Computed values

[r²SCAN+U] V₂SeBr₃ in Ima2: volume = 25.8 Å³ per atom
[r2SCAN meta-GGA] Ta₇W₉Mo₂ in P3̄m1: volume = 16.6 Å³ per atom
[r2SCAN meta-GGA] Fe4(OH)3Cl5 in P1: volume = 15.4 Å³ per atom
[r²SCAN+U] CuCoF6 in C2/m: volume = 12.1 Å³ per atom
[GGA-PBE] β-cristobalite SiO₂ in I4̄2d: volume = 15.5 Å³ per atom; vs measured: SiO2 (P3221): volume = 12.58 Å³/atom (298 K, diffraction)
[GGA-PBE] Ca₂Pd₂Zn in Immm: volume = 21.8 Å³ per atom
[r²SCAN+rVV10] K₂HgBr₄ in Fd3̄m: volume = 36.4 Å³ per atom
[r²SCAN+U] MnSbF₈ in C2/c: volume = 13.5 Å³ per atom
[r²SCAN+U] AgMnF₃ in I4/mcm: volume = 13.4 Å³ per atom
[r²SCAN+rVV10] NaYSi₂O₄(OH)₄ in I4̄: volume = 9.2 Å³ per atom
[r²SCAN+U] SrMnF₅ in C2/c: volume = 16.1 Å³ per atom
[r2SCAN meta-GGA] ZnPt(CN)3 in C2/m: volume = 16.3 Å³ per atom
[r2SCAN meta-GGA] Os3Al4Ge2 in P4/mmm: volume = 14.8 Å³ per atom
[r2SCAN meta-GGA] TiCrC2 in P63/mmc: volume = 9.5 Å³ per atom
[GGA-PBE] CrVO₄ in Cc: volume = 10.1 Å³ per atom; vs measured: CrVO4 (Cmcm): volume = 11.38 Å³/atom (diffraction)
[optB86b-vdW] NdBiOSe₂ in P4/nmm: volume = 24.5 Å³ per atom